BiGaCdTe2Se2 (space group C2) / GGA-PBEsol / theoretical density 6.982 g/cm3 / avg. NN distance rNN 2.651 angstrom / a-axis lattice constant 8.456 angstrom / unit cell dimension c 6.652 angstrom / cell angle beta (conventional cell) 127.9 ° / mean interatomic distance between bismuth and its 2 nearest neighbouring atoms 2.765 angstrom
ordered Mg0.75Cd0.25O (space group Cmmm) / GGA-PBEsol / bulk modulus B 153 GPa
NbWB2 (space group Amm2) / r²SCAN / a-axis lattice constant 3.124 angstrom / cell parameter along the b axis 3.229 angstrom / unit cell dimension c 8.587 angstrom / theoretical density 11.44 g/cm3 / avg. NN distance rNN 2.115 angstrom
AgKO2 (space group Pmmm) / GGA-PBEsol (remark: without LO-TO splitting) / top zone-centre optical mode 574 1/cm
AuIn2Ag2Sb (space group R-3m) / GGA-PBEsol / lowest q = 0 optical phonon frequency ν_opt (minus sign if imaginary) 17.63 1/cm
Na3PS4 (space group Pmn21) / GGA-PBEsol / ΔHf -0.9 eV atom⁻¹
NiPtMo2 (space group I4/mmm) / optPBE-vdW / ΔHf -0.1 eV atom⁻¹
rock-salt YN (space group Fm-3m) / rVV10 / average volume per atom 15 Å3/atom [expt.: volume 14.65 Å³/atom (diffraction)]
Ir2SmGe2 (space group I4/mmm) / TM (remark: doubtful: the cell isn't fully relaxed) / ΔHf -0.8 eV atom⁻¹
PtSrBaGe (space group R3m) / MACE-MPA-0 (machine-learned potential) / bulk modulus B 13 GPa
beta-HfMo2O8 (space group C2/c), +3% uniaxial strain along [100], other dimensions held / GGA-PBEsol / lowest q = 0 optical phonon frequency ν_opt (minus sign if imaginary) 66.38 1/cm
V5ZrN6 (space group P-3m1) / HSE (remark: doubtful: it includes the strain energy of another functional's geometry) / ΔHf -1.1 eV atom⁻¹
kesterite SnZnAg2Te4, +0.75% isotropic strain within the (001) plane / r²SCAN / a-axis lattice constant 6.477 angstrom / unit cell dimension c 12.33 angstrom / theoretical density 5.842 g/cm3 / avg. NN distance rNN 2.708 angstrom / distance from tellurium to the closest atom in its first coordination shell 2.655 angstrom / maximum first-shell bond length around tellurium 2.806 angstrom
CH2N4 (space group P1) / rev-vdW-DF2 (remark: without LO-TO splitting) / top zone-centre optical mode 3215 1/cm
Hf6CNO (space group P312), -4.5% [1-100] uniaxial strain / LDA / density of states within about 0.2 eV of the Fermi energy 0.701 states/eV per atom
rock-salt TaC (space group Fm-3m), +3% uniaxial strain along [111], other dimensions held / r²SCAN / lowest q = 0 optical phonon frequency ν_opt (minus sign if imaginary) 496.8 1/cm
infinite-layer SrCuO2 (space group P4/mmm), +1.2% uniaxial strain along [110] / r²SCAN / mean transverse strain ε_trans -0.275 %
CsBi2F7 (space group Cmmm) / DD-RSH-CAM / calculated Eg 7.2 eV
Cs3FrCl4 (space group Cmmm) / HSE / calculated Eg 5.9 eV
AlMn2Si (space group P4/mmm) / HSE (remark: doubtful: the cells may be in different spin or electronic states, so their differences needn't come from the stated change) / magnetic moment 0.7 μB/atom
ZrTl2F6 (space group P-3m1) / GGA-PBEsol (remark: without LO-TO splitting) / top zone-centre optical mode 564 1/cm
Li2InAlSeS3 (space group Cm) / r²SCAN / average volume per atom 22 Å3/atom
TaWS4 (space group P-6m2) / r²SCAN+D3(BJ) / lowest q = 0 optical phonon frequency ν_opt (minus sign if imaginary) 25.03 1/cm
Ag5Ni2 (space group C2/m) / r²SCAN+rVV10 / average volume per atom 15 Å3/atom
AlMo (space group Cmmm) / GGA-PBEsol (remark: without LO-TO splitting) / top zone-centre optical mode 363 1/cm
Zn4Cd3Se7 (space group R3m), +1% isotropic strain within the (0001) plane / r²SCAN / calculated Eg (direct) 1.225 eV
wurtzite InSb (space group P63mc), -1.5% isotropic strain within the (0001) plane / r²SCAN / a-axis lattice constant 4.555 angstrom / unit cell dimension c 7.666 angstrom / theoretical density 5.704 g/cm3 / avg. NN distance rNN 2.811 angstrom / distance from indium to the closest atom in its first coordination shell 2.811 angstrom / maximum first-shell bond length around indium 2.839 angstrom [expt.: InSb (P63mc): a = 4.571, c = 7.522 Å (nanostructure, X-ray diffraction); unstrained InSb (F-43m): density 5.78 g/cm³ (300 K)]
Sc3PdGa5 (space group P-62m) / MS-B86bl / density of states within about 0.2 eV of the Fermi energy 0.261 states/eV per atom
AlZnV4C2 (space group P-6m2), with the lattice vectors of V4AuAlC2 / HISS / density of states within about 0.2 eV of the Fermi energy 0.474 states/eV per atom
Ge3S2BrCl (space group Cm) / PET-OMat-S (machine-learned potential) (remark: without LO-TO splitting) / top zone-centre optical mode 299 1/cm
RbAlSi (space group P-6m2) / PET-OMAD-S (machine-learned potential) / G_VRH 24.13 GPa / polycrystalline Young's modulus (Hill) 57.35 GPa / elastic constant C11 99.85 GPa / elastic constant C12 29.04 GPa / elastic constant C13 5.31 GPa / elastic constant C33 37.51 GPa
ScW2B4 (space group Immm) / BEEF-vdW / density of states within about 0.2 eV of the Fermi energy 0.206 states/eV per atom